{"formula": "Ba3O9Sn2Zr", "sg": "P4/mmm, no. 123", "xc": "WC", "electron effective mass m* [m_0]": 0.24}
{"formula": "ordered ZnS0.5Se0.5", "sg": "P-4m2, no. 115", "case": "ε_biax = +1.5% in the (001) plane", "xc": "PET-OMat-S (machine-learned potential)", "atomic volume [Å³ per atom]": 22}
{"formula": "BN", "sg": "P-6m2, no. 187", "xc": "LDA", "computed Eg (direct) [eV]": 4.304, "experimental value": "BN (hexagonal (h-BN), P63/mmc): smallest direct gap 6.4 eV (film, 300 K, photocurrent spectroscopy)"}
{"formula": "γ′-Fe3NPd", "case": "(001) in-plane biaxial strain of +3%, no out-of-plane cell relaxation", "xc": "PBEsol", "net spin moment [μB/atom]": 1.6}